omega-Fe (space group P6/mmm)
functional: DFT-r2SCAN
net moment: 2.82 μB/atom
experiment: Fe (Im-3m): saturation moment per atom 2.22 μB (magnetization)

BaCoO$_8$S$_2$ (space group C2/m)
functional: LDA+U
net moment: 0.25 μB/atom

Ni$_2$Pt$_7$ (space group P$\bar{3}$1m)
functional: r²SCAN+rVV10
net moment: 0.44 μB/atom

As$_2$CaCr$_2$ (space group P$\bar{3}$m1)
functional: DFT (LDA)
remark: not the ground state; doubtful: it relaxed to a cell whose proportions differ from the given one's by over 8%
net moment: 0.19 μB/atom